First-principles data

In4Se (I4/m); r2SCAN+rVV10; calculated electronic band gap 0.00 eV
ordered AgCd0.5Zn1.5GaS4 (P1); DD-r2SCANH with spin-orbit coupling; calculated electronic band gap 3.13 eV
Ga5Lu3O12 garnet, start: r²SCAN; GW (G0W0 from r2SCAN); calculated electronic band gap 5.89 eV [observed: optical gap = 5.53 eV (295 K, absorption onset)]
DyAsTe (Pnma); HSE06 (remark: 4f levels left out); calculated electronic band gap 0.54 eV
CdPd12Ti3 (P4/mmm); r²SCAN; calculated electronic band gap 0.00 eV
Sn4Cu9Sr (I4/mcm); r²SCAN; calculated electronic band gap 0.00 eV
Sn3Li4S8 (R-3m); HSE06; calculated electronic band gap 1.91 eV
Bi3SbS6 (R3m); HSE06+D3; calculated electronic band gap 0.96 eV